First-principles data

| formula | symmetry | method | result | expt. |
|---|---|---|---|---|
| In6S7 | #11 | DFT (r2SCAN) | computed band gap 0.46 eV | band gap = 0.93 eV (optical band-edge spectroscopy) |
| orthorhombic Fe7C3 | #62 | DFT (PBE) | net magnetic moment 1.19 μB per atom | - |